Computed values

r²SCAN run on SnAuBa (Imm2) finished: density = 8.536 g/cc, average nearest-neighbor distance = 3.067 angstrom, a = 4.989 angstrom, b = 8.258 angstrom, lattice parameter c = 8.555 angstrom, avg. NN distance at the Au site (3 neighbors) = 2.905 angstrom
r²SCAN run on AlW₄C₂As (P6̄m2) finished: density = 13.35 g/cc, average nearest-neighbor distance = 2.277 angstrom, a = 3.105 angstrom, lattice parameter c = 12.84 angstrom, avg. NN distance at the W site (3 neighbors) = 2.125 angstrom
r²SCAN run on ZnPdHfSi₂ (I4̄m2) finished: density = 8.854 g/cc, average nearest-neighbor distance = 2.455 angstrom, a = 3.762 angstrom, lattice parameter c = 10.77 angstrom, avg. NN distance at the Zn site (8 neighbors) = 2.556 angstrom
GGA-PBEsol run on AlMo₇ (Cmmm) finished: density = 9.557 g/cc, average nearest-neighbor distance = 2.681 angstrom, a = 6.315 angstrom, b = 8.755 angstrom, lattice parameter c = 4.391 angstrom, Mo-site bond distance averaged over the first neighbor shell = 2.815 angstrom
r²SCAN run on Ag6Au2Te3Se (R3) finished: density = 8.411 g/cc, average nearest-neighbor distance = 2.697 angstrom, a = 7.647 angstrom, lattice parameter c = 17.58 angstrom, average nearest-neighbor distance around Se (CN = 7) = 2.840 angstrom, average nearest-neighbor distance around Te (CN = 7) = 2.901 angstrom
r²SCAN run on ZrK₂ClI₃Br₂ (Cm) finished: density = 3.652 g/cc, average nearest-neighbor distance = 2.823 angstrom, a = 10.53 angstrom, b = 11.56 angstrom, lattice parameter c = 7.493 angstrom, conventional unit cell angle β = 132.0 degrees
r²SCAN run on GaTa₂ZrC₂ (P6₃mc) finished: density = 10.85 g/cc, average nearest-neighbor distance = 2.320 angstrom, a = 3.205 angstrom, lattice parameter c = 18.81 angstrom, avg. NN distance at the Ga site (12 neighbors) = 3.043 angstrom
r²SCAN run on Pt₃Pd₃La₄Sr₂ (I4/mmm) finished: density = 9.094 g/cc, average nearest-neighbor distance = 3.115 angstrom, a = 5.205 angstrom, lattice parameter c = 22.04 angstrom, avg. NN distance at the Sr site (14 neighbors) = 3.486 angstrom
r²SCAN run on RuYCsH₆ (F4̄3m) finished: density = 4.724 g/cc, average nearest-neighbor distance = 1.948 angstrom, a = 7.733 angstrom, avg. NN distance at the Cs site (12 neighbors) = 2.742 angstrom
HSE run on AlYO₃ (P2₁/m) finished: density = 4.081 g/cc, average nearest-neighbor distance = 1.888 angstrom, a = 5.376 angstrom, b = 3.499 angstrom, lattice parameter c = 7.516 angstrom, conventional unit cell angle β = 109.4 degrees [measured: AlYO3 (orthorhombic perovskite, Pnma): density = 5.35 g/cm³]
HSE run on La₂S₃ (R3̄c) finished: density = 4.202 g/cc, average nearest-neighbor distance = 2.860 angstrom, a = 7.333 angstrom, lattice parameter c = 19.04 angstrom, avg. NN distance at the S site (4 neighbors) = 2.896 angstrom [measured: La2S3 (phase not stated): density = 4.91 g/cm³ (284 K)]
r²SCAN run on GaVO4 (Fd-3m) finished: density = 4.455 g/cc, average nearest-neighbor distance = 1.731 angstrom, a = 8.196 angstrom, avg. NN distance at the Ga site (8 neighbors) = 2.625 angstrom
GGA-PBEsol run on CsCl-type ZnSc finished: density = 5.093 g/cc, average nearest-neighbor distance = 2.859 angstrom, a = 3.301 angstrom, avg. NN distance at the Sc site (8 neighbors) = 2.859 angstrom [measured: a = 3.35 Å (CsCl type, 298 K)]
GGA-PBEsol run on Al5In3 (Amm2) finished: density = 4.721 g/cc, average nearest-neighbor distance = 2.805 angstrom, a = 4.304 angstrom, b = 5.828 angstrom, lattice parameter c = 13.44 angstrom, average nearest-neighbor distance around Al (CN = 12) = 3.120 angstrom
r²SCAN run on CuO (P3m1) finished: density = 5.942 g/cc, average nearest-neighbor distance = 1.921 angstrom, a = 3.131 angstrom, lattice parameter c = 13.09 angstrom, avg. NN distance at the Cu site (4 neighbors) = 1.933 angstrom [measured: CuO (C2/c): density = 6.45 g/cm³ (298 K)]
GGA-PBEsol run on L10 PdZn (P4/mmm) finished: density = 10.40 g/cc, average nearest-neighbor distance = 2.614 angstrom, a = 3.082 angstrom, lattice parameter c = 2.887 angstrom, avg. NN distance at the Zn site (12 neighbors) = 2.737 angstrom [measured: a = 2.899, c = 3.346 Å (diffraction)]
r²SCAN run on Sc2S2Te (P-3m1) finished: density = 4.078 g/cc, average nearest-neighbor distance = 2.665 angstrom, a = 4.228 angstrom, lattice parameter c = 7.407 angstrom, avg. NN distance at the Sc site (4 neighbors) = 2.576 angstrom
r²SCAN run on GaPtLa₂ (P4/mmm) finished: density = 8.765 g/cc, average nearest-neighbor distance = 3.191 angstrom, a = 3.697 angstrom, lattice parameter c = 7.522 angstrom, avg. NN distance at the Pt site (8 neighbors) = 3.160 angstrom
r²SCAN run on MgNaRbCl₄ (I4mm) finished: density = 2.429 g/cc, average nearest-neighbor distance = 2.633 angstrom, a = 4.941 angstrom, lattice parameter c = 15.38 angstrom, avg. NN distance at the Na site (9 neighbors) = 3.324 angstrom
r²SCAN run on Be₄Se₃O (P4̄3m), under uniaxial strain of -1% in the [110] direction finished: density = 4.274 g/cc, average nearest-neighbor distance = 1.939 angstrom, shortest Se nearest-neighbour distance = 2.204 angstrom, longest Se–X distance (X = first-shell neighbor) = 2.216 angstrom, average lateral strain = 0.198 %
r²SCAN run on V₂ZrC₂ (Immm) finished: density = 5.854 g/cc, average nearest-neighbor distance = 2.072 angstrom, a = 3.113 angstrom, b = 3.996 angstrom, lattice parameter c = 9.900 angstrom, avg. NN distance at the V site (4 neighbors) = 2.024 angstrom
r²SCAN run on B₅N₂P₂As (Imm2) finished: density = 3.811 g/cc, average nearest-neighbor distance = 1.813 angstrom, a = 3.003 angstrom, b = 3.012 angstrom, lattice parameter c = 21.09 angstrom, B-site bond distance averaged over the first neighbor shell = 1.828 angstrom
r²SCAN run on ordered GaP₀.₈As₀.₂ (Imm2) finished: density = 4.387 g/cc, average nearest-neighbor distance = 2.367 angstrom, a = 3.886 angstrom, b = 19.42 angstrom, lattice parameter c = 5.490 angstrom, avg. NN distance at the Ga site (4 neighbors) = 2.379 angstrom
HSE run on MgBa₂SeO₆ (Fm3̄m) finished: density = 6.281 g/cc, average nearest-neighbor distance = 2.048 angstrom, a = 7.943 angstrom, avg. NN distance at the Mg site (6 neighbors) = 2.158 angstrom
r²SCAN run on CaO₂ (Pa3̄) finished: density = 3.021 g/cc, average nearest-neighbor distance = 1.779 angstrom, a = 5.412 angstrom, avg. NN distance at the Ca site (6 neighbors) = 2.356 angstrom [measured: CaO2 (I4/mmm): density = 3.23 g/cm³]
r²SCAN+rVV10 run on FeC₂N₂Se₂ (C2/m) (remark: not the ground state) finished: density = 3.488 g/cc, average nearest-neighbor distance = 1.464 angstrom, a = 10.79 angstrom, b = 3.837 angstrom, lattice parameter c = 6.216 angstrom, conventional unit cell angle β = 100.5 degrees
r²SCAN run on L10 IrTi finished: density = 13.41 g/cc, average nearest-neighbor distance = 2.701 angstrom, a = 2.927 angstrom, lattice parameter c = 3.471 angstrom, avg. NN distance at the Ir site (12 neighbors) = 2.776 angstrom [measured: a = 2.915, c = 3.468 Å (tetragonally distorted CsCl type)]
r²SCAN run on Nb₃Ti₄ (R3̄m) finished: density = 6.386 g/cc, average nearest-neighbor distance = 2.555 angstrom, a = 4.828 angstrom, lattice parameter c = 18.17 angstrom, avg. NN distance at the Ti site (8 neighbors) = 2.848 angstrom
r²SCAN run on GaAgZr (P6₃/mmc) finished: density = 8.132 g/cc, average nearest-neighbor distance = 2.743 angstrom, average nearest-neighbor distance around Zr (CN = 14) = 3.047 angstrom
r²SCAN+D3(BJ) run on I₈Br₃Cl (P1) finished: density = 4.306 g/cc, average nearest-neighbor distance = 2.699 angstrom, a = 7.265 angstrom, b = 7.517 angstrom, lattice parameter c = 9.593 angstrom, mean nearest-neighbour (NN) separation for bromine = 2.614 angstrom
r²SCAN run on MgTa₃ (P4/mmm) finished: density = 12.69 g/cc, average nearest-neighbor distance = 2.851 angstrom, a = 3.382 angstrom, lattice parameter c = 6.489 angstrom, avg. NN distance at the Mg site (14 neighbors) = 3.129 angstrom
r²SCAN run on Cd₂CsRbAs₂ (P3̄m1) finished: density = 4.858 g/cc, average nearest-neighbor distance = 3.039 angstrom, a = 4.568 angstrom, lattice parameter c = 11.22 angstrom, avg. NN distance at the Cd site (3 neighbors) = 2.637 angstrom